[PBEsol] InAl2N3 (P-3m1): compression modulus = 229 GPa
[PBEsol] rock-salt ZnO, at 6 GPa: compression modulus = 215 GPa [expt.: ZnO (Fm-3m) at ambient pressure: bulk modulus 191 GPa (powder, 300 K, X-ray P-V-T Birch-Murnaghan fit)]
[PET-OMAD-S (machine-learned potential)] NbO (niobium oxide) (Pm-3m), at 3 GPa: compression modulus = 251 GPa
[PET-OMAD-S (machine-learned potential)] matlockite-type SrFBr (P4/nmm): compression modulus = 43 GPa [expt.: bulk modulus 52 GPa]